Simulation summary

Task: estimate the HSE06@PBE result for Ba2ZrSnO6 (space group P4/mmm, no. 123).
Answer: calculated band gap 3.96 eV
Measurements on BaZr0.5Sn0.5O3 (alloy, Pm-3m) find a band gap of 4.2 eV (UV-vis diffuse reflectance at room temperature).

Task: estimate the r2SCAN meta-GGA result for Bi2FeGaO6 (space group R3, no. 146) (remark: doubtful: it includes the strain energy of another functional's geometry).
Answer: formation energy -1.59 eV per atom

Q: What does PET-OMat-S (machine-learned potential) give for CoCuInSb (space group Pmn21, no. 31) ((001) biaxial strain, ε∥ = +2.4%, ε⊥ = 0)?
A: The energy relative to the unstrained cell is 11.77 meV/atom and the mean in-plane stress, positive in tension is 4.176 GPa.

Task: estimate the DFT (PBE) result for GeSi3 (space group R3m) (-2% biaxial strain in the (0001) plane) (remark: without LO-TO splitting).
Answer: highest zone-center phonon frequency 502 cm⁻¹
Experimentally, Si0.75Ge0.25 (diamond-type random alloy, Fd-3m) has a highest zone-centre phonon of 502 cm⁻¹ (film, 300 K, Raman scattering).

Q: What does BLYP give for CsCl-type HgMn (remark: doubtful: it includes the strain energy of another functional's geometry)?
A: The formation energy is 0.25 eV per atom.
Experiment gives it a formation enthalpy of -1 kcal/mol.

Task: estimate the AM05 result for AgNiSeTe (space group R3m, no. 160) (under 12 GPa pressure) (remark: doubtful: the average over energy may be far from the value at the Fermi level itself, and can even change the other way).
Answer: density of states within about 0.2 eV of the Fermi level 0.513 states/eV per atom

Task: estimate the MACE-MPA-0 (machine-learned potential) result for CsBaClI2 (space group P4/mmm, no. 123).
Answer: volume 56.9 Å³ per atom

Q: What does DFT (PBEsol) give for RuCo2Cu (space group Imm2, no. 44) (under uniaxial strain of -1.5% in the [010] direction)?
A: The volume is 11.3 Å³ per atom.

Task: estimate the MACE-MPA-0 (machine-learned potential) result for CsCl-type AgLi (space group Pm-3m).
Answer: volume 16.1 Å³ per atom
When it is measured, the volume is 15.90 Å³/atom (diffraction).

Q: What does PET-OMat-S (machine-learned potential) give for ZrTi2Mo2N5 (space group C2/m) (-1% biaxial strain in the (001) plane)?
A: The energy relative to the unstrained cell is 3.912 meV/atom and the mean in-plane stress, positive in tension is -6.154 GPa.

Task: estimate the DFT-LDA result for WMoO6 (space group Imma, no. 74) (under uniaxial strain of +1.2% in the [001] direction).
Answer: longest distance from W to its first shell of neighbours 1.889 Å and mean transverse strain -0.212 %

Q: What does r2SCAN meta-GGA give for SnCdSi2O6 (space group C2/c, no. 15)?
A: The mean distance from the Cd site to its 4 nearest neighbours is 2.269 Å.

Q: What does r2SCAN meta-GGA give for wurtzite SiGe (space group P63mc) (+2.4% biaxial strain in the (10-10) plane) (remark: without LO-TO splitting)?
A: The highest zone-center phonon frequency is 405 cm⁻¹.
As measured, Si0.5Ge0.5 (diamond-type random alloy, Fd-3m) has a highest zone-centre phonon of 490 cm⁻¹ (film, 300 K, Raman scattering).

Task: estimate the DFT (PBE) result for TiNbO4 (space group Cmmm, no. 65).
Answer: volume 11.3 Å³ per atom

Task: estimate the PBE+U result for Rb2KFe3O6 (space group P-1, no. 2).
Answer: net magnetic moment 0.42 μB per atom

Q: What does DFT (PBEsol) give for Pb2SnTiO6 (space group P4mm, no. 99)?
A: The mean electron effective mass is 0.52 electron masses.